Calculated properties

Compound, Symmetry, measured, Theory, Shear elastic modulus [GPa], Modulus of elasticity [GPa]
cubic Ti2C, -, -, DFT-r2SCAN, 81, 206
Hf3ZrO, P3m1, -, DFT-PBEsol, 48, 128
cubic CaPd3O4, Pm-3n, -, DFT-r2SCAN, 61, 164
melilite-type K2CoV2O7, -, -, r2SCAN+U, 19, 49
orthorhombic Er3AsSeS, Imm2, -, r2SCAN+rVV10, 57, 143
monoclinic HfO2, C2/m, "HfO2 (P21/c): shear modulus = 109.2 GPa (powder, sonic resonance at room temperature); HfO2 (monoclinic, P21/c): Young's modulus = 240 GPa (298 K)", DFT-r2SCAN, 71, 189
Ir2Pt6BeSi3, Cmmm, -, DFT-r2SCAN, 83, 224
tetragonal CaPbS2, I4_1/amd, -, DFT-r2SCAN, 35, 87